DFT results

Be4CuO5 (space group Imma) by r²SCAN+U -> bulk modulus 216 GPa
HgAs2 (space group P-3m1) by r²SCAN+rVV10 -> bulk modulus 27 GPa
CrP2O7 (space group P21) by r²SCAN+U -> bulk modulus 70 GPa
magnesium sulfide (MgS) (space group P63/m) by r2SCAN -> bulk modulus 50 GPa [experiment: MgS (Fm-3m): bulk modulus 78.9 GPa (powder, high-pressure equation of state)]
Al2GeTe (space group I-42d) by r²SCAN+rVV10 -> bulk modulus 57 GPa
zinc metasilicate (ZnSiO3) (space group P63/mmc) by r2SCAN -> bulk modulus 214 GPa [experiment: ZnSiO3 (clinopyroxene P21/c): bulk modulus 68 GPa (high-pressure phase)]
titanium(III) oxide (Ti2O3) (space group Fddd) by r²SCAN+U -> bulk modulus 150 GPa [experiment: Ti2O3 (R-3c): bulk modulus 208 GPa]
CaCl2F8 (space group I422) by r2SCAN -> bulk modulus 37 GPa
V4YO8 (space group P21/c) by r2SCAN -> bulk modulus 191 GPa
Be2MgLi3P3 (space group I4mm) by r2SCAN -> bulk modulus 67 GPa
PbRuTeO6 (space group P-31c) by r²SCAN+rVV10 -> bulk modulus 106 GPa
Mn3Ti5C (space group P4/mmm) by r2SCAN -> bulk modulus 126 GPa